Computed values

GaAl5As4Sb2 (space group P3m1), +1.8% shear strain between [0001] and [1-100]
functional: HSE06
calculated Eg: 0.57 eV

paramontroseite VO2 (space group Pnma), -1.6% biaxial strain in the (010) plane
functional: SOGGA11
calculated Eg: 0.00 eV
experimental value: unstrained VO2 (monoclinic M1, P21/c): band gap = 0.6 eV

InPd6Te (space group P4/mmm)
functional: HSE06
calculated Eg: 0.00 eV

MnFe8Pd2Ni (space group Pmm2), uniaxially strained by +2.4% along [001]
functional: HISS
calculated Eg: 0.00 eV

AgRh2CoAl4 (space group R-3m)
functional: LDA
calculated Eg: 0.00 eV

MoN (space group P63/mmc), uniaxially strained by +2.4% along [1-100]
functional: HSE06
calculated Eg: 0.00 eV
experimental value: unstrained MoN (phase not stated): band gap = 0 eV (a metal, no gap)

Cd2SnPbP3Sb (space group P1)
functional: PBEsol
calculated Eg: 0.00 eV

Cu4InSn2Sb (space group Pmm2)
functional: HSE06
calculated Eg: 0.00 eV

BaAg2SnSe4 (space group P2)
functional: r2SCAN
remark: doubtful: the gap is so narrow that the bands may be crossed or inverted
calculated Eg: 0.09 eV
experimental value: BaAg2SnSe4 (I222): band gap = 1.42 eV (298 K, diffuse reflectance)

Li2HgSiS2Se2 (space group Fmm2)
functional: GW (G0W0 from r2SCAN)
calculated Eg: 2.66 eV

CaNi4Sb2 (space group R-3m)
functional: PBEsol+DMFT
calculated Eg: 0.00 eV

Ag2ZnAlTe4 (space group Ama2)
functional: HSE06
calculated Eg: 0.00 eV